{"formula": "KZn2As2", "sg": "#139", "xc": "r²SCAN+rVV10", "volume per atom [Å3/atom]": 23}
{"formula": "ThZrPt2Sn2", "sg": "#160", "xc": "r2SCAN", "volume per atom [Å3/atom]": 24}
{"formula": "MgCoZn", "sg": "Imma", "xc": "r2SCAN", "volume per atom [Å3/atom]": 14}
{"formula": "HgTa2O6", "sg": "P-31m", "xc": "r2SCAN", "volume per atom [Å3/atom]": 13}
{"formula": "RbMn2CuAs2", "sg": "#129", "xc": "r2SCAN", "volume per atom [Å3/atom]": 22}
{"formula": "Sc4CoC2O", "sg": "P63/mmc", "xc": "PBEsol", "volume per atom [Å3/atom]": 13}
{"formula": "NaMn2AsO", "sg": "#99", "xc": "r2SCAN", "volume per atom [Å3/atom]": 18}
{"formula": "BeNi2F9", "sg": "#1", "xc": "r²SCAN+U", "volume per atom [Å3/atom]": 11}
{"formula": "Li8MnO6", "sg": "#148", "xc": "r2SCAN", "volume per atom [Å3/atom]": 8}
{"formula": "TcAlSi", "sg": "#129", "xc": "r2SCAN", "volume per atom [Å3/atom]": 13}
{"formula": "Lu2Hf2O7", "sg": "Ama2", "xc": "r2SCAN", "volume per atom [Å3/atom]": 13}
{"formula": "YTcN3", "sg": "#161", "xc": "r2SCAN", "volume per atom [Å3/atom]": 12}
{"formula": "K2GaF5", "sg": "#123", "xc": "r²SCAN+rVV10", "volume per atom [Å3/atom]": 16}
{"formula": "K4PdSe5", "sg": "Pmma", "xc": "r²SCAN+rVV10", "volume per atom [Å3/atom]": 28}
{"formula": "LiCuNbBr7", "sg": "#12", "xc": "r²SCAN+rVV10", "volume per atom [Å3/atom]": 27}
{"formula": "Ag4Zr2Si3O12", "sg": "#167", "xc": "r2SCAN", "volume per atom [Å3/atom]": 13}
{"formula": "MgHf3ReRh3", "sg": "#160", "xc": "PBE", "volume per atom [Å3/atom]": 17}
{"formula": "β-tellurium(I) iodide", "xc": "r²SCAN+D4", "volume per atom [Å3/atom]": 40, "lab value": "volume 37.97 Å³/atom (diffraction)"}
{"formula": "LaRu2P2", "sg": "#139", "xc": "PBEsol", "volume per atom [Å3/atom]": 17}
{"formula": "ZnSi(OH)6", "sg": "#146", "xc": "r2SCAN", "volume per atom [Å3/atom]": 7}
{"formula": "BaCu2O2", "sg": "#63", "xc": "r2SCAN", "volume per atom [Å3/atom]": 17, "lab value": "BaCu2O2 (I41/amd): volume 16.48 Å³/atom (diffraction)"}
{"formula": "LuCrB4", "sg": "#65", "xc": "PBEsol", "volume per atom [Å3/atom]": 9}
{"formula": "Mg3BeSe4", "sg": "#121", "xc": "HSE06", "volume per atom [Å3/atom]": 24}
{"formula": "SrNdCrO4", "sg": "#107", "xc": "r²SCAN+U", "volume per atom [Å3/atom]": 13}